DFT results

PBEsol run on AuAg (R-3m), (11-20) surface, 4.4 Å film finished: work function φ = 4.9 eV
PBE run on LaNi2Si2, (100) thin film, around 8 Å in thickness, indices relative to the ordered structure's axes finished: work function φ = 3.5 eV
PBE run on Pd4Au3Ag2In3 (Imm2, No. 44), (010)-oriented surface, 6.3 Å thick layer finished: work function φ = 4.4 eV
PBE run on HfZr2N3 (I4/mmm, No. 139), (001)-oriented surface, 6.9 Å thick layer finished: work function φ = 2.1 eV
RPBE run on TaCu (R-3m, No. 166), (11-20)-oriented surface, 6.9 Å thick layer finished: work function φ = 3.5 eV
r2SCAN run on TiMoSi4 (P2/c, No. 13), (001)-oriented surface, 8.9 Å thick layer finished: work function φ = 4.8 eV
PBEsol run on GeSb2Se2Te2 (R-3m, No. 166), (11-20)-oriented surface, 8.5 Å thick layer (remark: doubtful) finished: work function φ = 4.3 eV
revPBE+D3(BJ) run on SrAu2As2 (P4/nmm, No. 129), (100)-oriented surface, 9.0 Å thick layer finished: work function φ = 4.1 eV
PBEsol run on B1 YBi, (110)-oriented surface, 6.6 Å thick layer finished: work function φ = 3.9 eV
r2SCAN run on 4Hc-TaSe2 (P63mc), sheet, 1 layer finished: work function φ = 5.5 eV [measured: TaSe2 (P63/mmc): work function = 5.5 eV (film, 4 layers, in-situ ultraviolet photoemission)]
PBE run on LiZn3 (P63/mmc, No. 194), (0001)-oriented surface, 8.7 Å thick layer finished: work function φ = 4.1 eV
r²SCAN+rVV10 run on Ta2NbSi6 (C222, No. 21), (001)-oriented surface, 19.8 Å thick layer finished: work function φ = 4.3 eV
r²SCAN+rVV10 run on δ′-NbN (P63/mmc, No. 194), (10-10)-oriented surface, 10.1 Å thick layer finished: work function φ = 4.1 eV [measured: NbN (phase not stated): work function = 3.92 eV]
LDA run on AuCu3Sn4 (C2/m), (010) surface, 8.5 Å film finished: work function φ = 4.6 eV
PBE+D3(BJ) run on Au3In (I4/mmm, No. 139), (100)-oriented surface, 6.2 Å thick layer finished: work function φ = 4.5 eV
PBEsol run on hexagonal FeTe (P63/mmc, No. 194), (11-20)-oriented surface, 6.0 Å thick layer finished: work function φ = 4.5 eV [measured: FeTe (P4/nmm): work function = 4.43 eV (film, 10 layers, (001) face, UPS)]
LDA+SOC run on TiSi, (100) thin film, approximately 11 Å thick, with Hf on the outermost Ti sites finished: work function φ = 3.8 eV
LDA run on cubic VFeSb, (110)-oriented surface, 4.1 Å thick layer (remark: doubtful) finished: work function φ = 4.5 eV
LDA run on SnP (I4mm, No. 107), (110)-oriented surface, 8.1 Å thick layer finished: work function φ = 4.6 eV
r2SCAN run on FePt2Hg (P4/mmm), (110) surface, 6.1 Å film finished: work function φ = 4.8 eV
r2SCAN run on L12 Cu3Au, (111)-oriented surface, 8.6 Å thick layer (remark: doubtful: the k-mesh, or the interpolation on it, may be too coarse) finished: work function φ = 4.9 eV
PW91 run on Sc4COCl4, neutral vacancy on the scandium sublattice (next to 1 C, 3 Cl and 2 O) in a sheet, 20-atom simulation cell (remark: doubtful) finished: work function φ = 5.0 eV
LDA run on TiS2 (P63/mmc), sheet, 3 layers finished: work function φ = 6.2 eV
PBE run on NbMo2 (P-3m1), (0001) surface, 8.4 Å film finished: work function φ = 4.0 eV
LDA run on Ge2Si (I4/mmm), sheet, 2 layers finished: work function φ = 4.8 eV
RPBE run on fluorite-type CoSi2 (Fm-3m, No. 225), (111)-oriented surface, 9.2 Å thick layer finished: work function φ = 5.0 eV [measured: CoSi2 (Fm-3m): work function = 4.4 eV (approximate mid-value of reported values)]
r2SCAN run on ZrCuSi2 (P4/nmm, No. 129), (100)-oriented surface, 7.3 Å thick layer finished: work function φ = 4.4 eV
PBEsol run on CsCl-type FeAl, (110)-oriented surface, 6.0 Å thick layer finished: work function φ = 4.8 eV
WC run on PdIn2, (010) thin film, approximately 7 Å in thickness, {100}-oriented with respect to the parent tetragonal axes finished: work function φ = 4.2 eV
PBEsol run on RuCoSi2, (001) thin film, approximately 9 Å thick, with Ir on the outermost Ru sites finished: work function φ = 4.7 eV
PBE run on HfMoN2 (P-6m2, No. 187), (11-20)-oriented surface, 7.2 Å thick layer finished: work function φ = 3.1 eV
revPBE run on Mg2PdZn (P4/mmm, No. 123), (110)-oriented surface, 4.5 Å thick layer finished: work function φ = 3.1 eV